GaZr₂N (R3m)
functional: DFT (PBEsol)
remark: without LO-TO splitting
highest Γ-point phonon frequency: 530 cm^-1

double perovskite tricalcium tungstate, under +2.25% shear between [100] and [010]
functional: r2SCAN meta-GGA
remark: without LO-TO splitting
highest Γ-point phonon frequency: 815 cm^-1
lab value: unstrained Ca3WO6 (P21/c): highest zone-centre phonon = 811 cm⁻¹ (powder, Raman)

anatase hafnium(IV) oxide (I4₁/amd), ε_[001] = +2%, uniaxial
functional: DFT (PBEsol)
remark: without LO-TO splitting
highest Γ-point phonon frequency: 666 cm^-1
lab value: unstrained HfO2 (P21/c): highest zone-centre phonon = 773 cm⁻¹ (Raman scattering)

TiAg (Pmma)
functional: HISS
remark: doubtful; without LO-TO splitting
highest Γ-point phonon frequency: 213 cm^-1

D022 vanadium trialuminide, ε_[100] = +1.6%, uniaxial
functional: DFT (PBEsol)
remark: without LO-TO splitting
highest Γ-point phonon frequency: 384 cm^-1

Li₃SbTe₄ (I4̄2m)
functional: DFT (PBEsol)
remark: without LO-TO splitting
highest Γ-point phonon frequency: 365 cm^-1

CuCdLa₂ (P4/mmm), in the unit cell of La₂AgCu
functional: PET-OMat-S (machine-learned potential)
remark: without LO-TO splitting
highest Γ-point phonon frequency: 114 cm^-1

dipalladium silicide (Fm3̄m)
functional: r2SCAN+rVV10
remark: without LO-TO splitting
highest Γ-point phonon frequency: 326 cm^-1